r²SCAN+rVV10 predicts that anti-ThCr2Si2-type Gd₂BiO₂ has a cell volume per atom of 20.5 Å3/atom. optB86b-vdW gives Sr2PdAl (space group R3m) a cell volume per atom of 33.3 Å3/atom. r²SCAN predicts that Heusler LiAg₂In (space group Fm3̄m, no. 225) has a cell volume per atom of 17.7 Å3/atom. In the lab, it shows a volume of 17.72 Å³/atom (diffraction). HSE predicts that SrMo2O5(SeO3)2 (space group P-1) has a cell volume per atom of 16.0 Å3/atom. Experimentally, it has a volume of 14.75 Å³/atom (200 K, diffraction). r²SCAN predicts that ScPt₂ (space group I4₁/amd, no. 141) has a cell volume per atom of 16.3 Å3/atom. r²SCAN predicts that Sc₇HfMo₁₂O₄₈ (space group P1, no. 1) has a cell volume per atom of 18.3 Å3/atom. r²SCANh gives Sr24HfTi7O40 (space group I-4m2) a cell volume per atom of 15.2 Å3/atom. r²SCAN predicts that LaYSiO₄(CN₂) (space group P2₁/c, no. 14) has a cell volume per atom of 12.7 Å3/atom.